| Formula | Symmetry | Case | observed | Theory | Remark | net magnetization [Bohr magnetons per atom] |
|---|---|---|---|---|---|---|
| CoPd3 | P4/mmm, tetragonal | - | CoPd3 (phase not stated): saturation moment per atom = 0.85 μB (extrapolated to 0 K and infinite field, magnetic induction) | DFT-LDA | - | 0.7 |
| ZrMn2O6 | P-31m | at 7.5 GPa | - | HSE | not the ground state | 0.7 |
| Mn2YBiO6 | R3, rhombohedral | with the lattice vectors of Mg2YBiO6 | - | r²SCAN+rVV10 | - | 0.8 |
| ZrVI6 | P-31m, trigonal | - | - | mBJ | not the ground state | 0.4 |
| Mn2Fe2PdPt | P2/m | - | - | vdW-DF-cx | not the ground state | 2.2 |
| MnSiO3 | R-3 | +1.6% biaxial strain in the (0001) plane | - | HSE | - | 0.0 |
| TiAl3-type VPt3 | - | +1.5% uniaxial strain parallel to [110] | unstrained VPt3 (I4/mmm): saturation moment per atom = 0.025 μB (4.2 K, high-field magnetization to 150 kOe) | SOGGA11 | - | 0.0 |
| Co4Ga3Ge | P4/mmm, tetragonal | - | - | HSE | - | 0.4 |
| HfRePtSe6 | P3m1, trigonal | - | - | mBEEF | - | 0.2 |
| BaMoF6 | R-3m, rhombohedral | - | - | HSE | - | 0.2 |
| NbVAu2Al2 | C2/m, monoclinic | - | - | HSE | - | 0.3 |
| Ti3CuZn2 | P4mm, tetragonal | - | - | DFT-LDA | - | 0.0 |
| VPdGa | P-62m, hexagonal | - | - | BEEF-vdW | - | 0.2 |
| MgMn2P2 | P-3m1, trigonal | - | - | HSEsol | - | 2.0 |
| V2O2IBr3 | P1, triclinic | - | - | rVV10 | - | 0.2 |
| MnCo2FeN | P4/mmm, tetragonal | - | - | GGA-PBEsol | - | 1.3 |
| antiperovskite Co3PdN | - | - | - | PBEsol+SOC | - | 1.0 |
| CsVSe2 | C2/c | - | - | r²SCAN | - | 0.5 |
| Ti2Cu3Ga | P4/mmm | - | - | r²SCAN+SOC | - | 0.3 |
| Ba3FeBi2O9 | P-3m1, trigonal | shear strain of +2.25% between the [11-20] and [1-100] directions | - | HISS | - | 0.3 |
| PrAuGe | P63mc, hexagonal | - | - | HSE | - | 0.7 |
| Co2HfGa | P4/mmm, tetragonal | +3% (001) biaxial strain | unstrained Co2HfGa (Heusler): saturation moment per atom = 0.15 μB | BLYP | - | 0.1 |
| Ba2RuInO6 | Fm-3m, cubic | +1.5% (111) biaxial strain | - | r²SCAN+D3(BJ)-ATM | not the ground state | 0.3 |
| MnRhBi | F-43m | - | - | mBEEF | - | 1.3 |